DFT results

[PBE] SnSi5Ge6 [P-4m2, No. 115]: a = 4.034 Å, c lattice constant = 17.13 Å, volumetric mass density = 4.139 g cm⁻³, ⟨d_NN⟩ = 2.457 Å, minimum first-shell coordination distance d_min of Sn = 2.612 Å, longest Sn bond length in the first coordination shell = 2.612 Å
[PBEsol] B33 ZrNi, under an applied pressure of 5 GPa: a = 3.223 Å, lattice parameter b = 9.762 Å, c lattice constant = 3.982 Å, volumetric mass density = 7.948 g cm⁻³, ⟨d_NN⟩ = 2.594 Å, minimum first-shell coordination distance d_min of Ni = 2.567 Å; vs observed: ZrNi (orthorhombic Cmcm): a = 3.262, b = 9.972, c = 4.103 Å (300 K, powder XRD, on the paper's own axes)
[PBEsol] MgAgN [Pnma, No. 62], -1.6% axial strain in the [100] direction: a = 7.478 Å, lattice parameter b = 3.598 Å, c lattice constant = 5.742 Å, volumetric mass density = 6.285 g cm⁻³, ⟨d_NN⟩ = 2.232 Å, minimum first-shell coordination distance d_min of Mg = 2.186 Å
[PBE] TaNbN2 [P-6]: a = 5.235 Å, c lattice constant = 5.838 Å, volumetric mass density = 10.85 g cm⁻³, ⟨d_NN⟩ = 2.088 Å, minimum first-shell coordination distance d_min of Ta = 2.042 Å, longest Ta bond length in the first coordination shell = 2.169 Å
[r2SCAN] glaserite-type K1.5Na0.5CrO4, under an applied pressure of 6 GPa: a = 5.560 Å, c lattice constant = 7.252 Å, volumetric mass density = 3.184 g cm⁻³, ⟨d_NN⟩ = 1.884 Å, minimum first-shell coordination distance d_min of Na = 2.229 Å, longest Na bond length in the first coordination shell = 2.229 Å; vs observed: K1.5Na0.5CrO4 (P-3m1) at ambient pressure: a = 5.858, c = 7.523 Å; K1.5Na0.5CrO4 (hexagonal, P-3m1) at ambient pressure: density = 2.767 g/cm³
[PBEsol] C54-TiSi2: a = 4.762 Å, lattice parameter b = 8.182 Å, c lattice constant = 8.498 Å, volumetric mass density = 4.174 g cm⁻³, ⟨d_NN⟩ = 2.523 Å, shortest Ti nearest-neighbor distance = 2.535 Å; vs observed: a = 4.8, b = 8.268, c = 8.552 Å (diffraction, on the paper's own axes), density = 4.043 g/cm³
[PBE] ZnGePAs [R3m, No. 160], (0001) in-plane biaxial strain of +2%: a = 4.071 Å, c lattice constant = 19.16 Å, volumetric mass density = 4.418 g cm⁻³, ⟨d_NN⟩ = 2.423 Å, minimum first-shell coordination distance d_min of As = 2.419 Å, longest As bond length in the first coordination shell = 2.430 Å
[r2SCAN] GeSi5 [Pmma, No. 51]: a = 11.62 Å, lattice parameter b = 3.872 Å, c lattice constant = 5.468 Å, volumetric mass density = 2.877 g cm⁻³, ⟨d_NN⟩ = 2.359 Å, minimum first-shell coordination distance d_min of Si = 2.347 Å
[PBEsol] TiV3O8 [P2/m, No. 10]: a = 4.553 Å, lattice parameter b = 2.843 Å, c lattice constant = 9.127 Å, volumetric mass density = 4.620 g cm⁻³, ⟨d_NN⟩ = 1.903 Å, lattice parameter β (conventional cell) = 90.33 °
[PBE+D3(BJ)] ScTaSb2Cl2 [P2/m], at 2 GPa: a = 6.395 Å, lattice parameter b = 3.112 Å, c lattice constant = 6.642 Å, volumetric mass density = 6.810 g cm⁻³, ⟨d_NN⟩ = 2.621 Å, minimum first-shell coordination distance d_min of Cl = 2.506 Å
[PBE+U] La2Y2Ni3O10 [I4/mmm, No. 139]: a = 3.819 Å, c lattice constant = 27.61 Å
[PBE+U] Fe2CrMoO8 [C2/m, No. 12]: a = 10.20 Å, lattice parameter b = 9.523 Å, c lattice constant = 7.022 Å, lattice parameter β (conventional cell) = 104.7 °
[PBE] Fe2O3 [R-3c, No. 167], -2% axial strain in the [0001] direction: a = 4.820 Å, c lattice constant = 13.05 Å, volumetric mass density = 6.058 g cm⁻³, ⟨d_NN⟩ = 1.896 Å, minimum first-shell coordination distance d_min of Fe = 1.896 Å, longest Fe bond length in the first coordination shell = 1.962 Å; vs observed: unstrained Fe2O3 (hematite, R-3c): a = 5.038 Å (powder, natural sample, XRD Rietveld refinement); unstrained Fe2O3 (α, R-3c): density = 5.24 g/cm³ (mineral)
[PBEsol] Sn [P63/mmc, No. 194], (11-20) in-plane biaxial strain of +0.8%: a = 4.641 Å, c lattice constant = 15.22 Å, volumetric mass density = 5.591 g cm⁻³, ⟨d_NN⟩ = 2.835 Å, minimum first-shell coordination distance d_min of Sn = 2.835 Å, longest Sn bond length in the first coordination shell = 2.860 Å; vs observed: unstrained Sn (phase not stated): density = 7.3 g/cm³ (293 K, higher of two allotrope values)
[PBE] SnSi7C8 [R3m]: a = 3.157 Å, c lattice constant = 62.22 Å, volumetric mass density = 3.817 g cm⁻³, ⟨d_NN⟩ = 1.904 Å
[PBEsol] Ti2WCu3 [P3m1, No. 156], under an applied pressure of 15 GPa: a = 2.615 Å, c lattice constant = 13.06 Å, volumetric mass density = 10.10 g cm⁻³, ⟨d_NN⟩ = 2.570 Å, mean W-site bond distance (CN = 12) = 2.681 Å